DFT results

With B3PW91, we obtain for the scandium gallium nitride Sc$_{3}$Ga$_{2}$N$_{5}$ (space group I-4m2, No. 119) a calculated minimum direct band gap of 3.621 eV.

With r2SCAN, we obtain for Heusler MnCo$_{2}$Sn (+3% [110] uniaxial strain) a magnetization M of 1.31 μ_B/atom. Experimentally, unstrained MnCo2Sn (Fm-3m) has a saturation moment per atom of 1.27 μB (saturation magnetisation).

Calculations on the zirconium cobalt phosphide ZrCo$_{6}$P$_{4}$ (space group P-6m2, No. 187) (biaxially strained by +1.2% in the (10-10) plane) with r2SCAN yield an average volume per atom of 11.4 Å³ per atom.

Calculations on Li$_{2}$HPSe$_{4}$ (space group P1, No. 1) with MS-PBEl (remark: doubtful: it includes the strain energy of another functional's geometry) yield a formation enthalpy of -0.51 eV/atom.

With LAK, we obtain for the nickel gallium selenide NiGaSe$_{2}$ (space group P-4m2, No. 115) (pressure: 1.5 GPa) a DOS within ~0.2 eV of E$_{F}$ of 0.673 states/eV per atom and a mean Fermi velocity ⟨v$_{F}$⟩ of 2.864 10⁵ m/s.

With r2SCAN, we obtain for the tin zinc nitride Sn$_{2}$ZnN (space group P6$_{3}$/mmc, No. 194) (using the Ti$_{2}$ZnN cell parameters) a bulk modulus B$_{0}$ of 297 GPa.

Calculations on the U-Pb compound UPb$_{2}$ (space group Cmmm, No. 65) with LDA yield a calculated bandgap energy of 0.00 eV.

With SG4, we obtain for the Y-Au-Cd compound Y$_{3}$Au$_{2}$Cd$_{3}$ (space group P-62m, No. 189) an average volume per atom of 23.3 Å³ per atom.

With WC, we obtain for C$_{4}$H$_{7}$I$_{2}$NTe$_{2}$ (space group Cc, No. 9) a hole eff. mass (directional harmonic avg.) of 3.228 m0.

With HSE12s, we obtain for the Hf-Zr-In compound HfZr$_{6}$In (space group Amm2, No. 38) (+1.6% [001] uniaxial strain) a calculated bandgap energy of 0.00 eV.

With rVV10, we obtain for Bi$_{2}$Ge$_{3}$S$_{3}$Te$_{3}$ (space group R3m, No. 160) a DOS within ~0.4 eV of E$_{F}$ of 0.316 states/eV per atom.

Calculations on the Ce-La-Cd-Pb compound CeLaCd$_{3}$Pb$_{3}$ (space group P-4m2, No. 115) (biaxially strained by +1.2% in the (100) plane) with SevenNet-0 (machine-learned potential) yield an average volume per atom of 28.3 Å³ per atom.

With HSE06, we obtain for Ca$_{2}$SiO$_{4}$ (space group I4/mmm, No. 139) (pressure: 16 GPa) an average volume per atom of 9.8 Å³ per atom. In experiments on Ca2SiO4 (P21/c) at ambient pressure, the volume is 12.37 Å³/atom (diffraction).

Calculations on SnTi$_{2}$Te$_{3}$Se$_{3}$ (space group P3m1, No. 156) (using the SnPd$_{2}$Te$_{3}$Se$_{3}$ cell parameters) with LDA yield a DOS within ~0.2 eV of E$_{F}$ of 0.738 states/eV per atom.

Calculations on the Mn-Au-Al-In compound Mn$_{2}$Au$_{10}$AlIn (space group I4/mmm, No. 139) (AFM, alternating (101) planes) with AM05 yield a DOS within ~0.4 eV of E$_{F}$ of 0.472 states/eV per atom and a largest on-site spin moment of 4.135 μB.

Calculations on Ti3CrB4 (space group R-3m) with LDA yield a DOS within ~0.2 eV of E$_{F}$ of 0.417 states/eV per atom.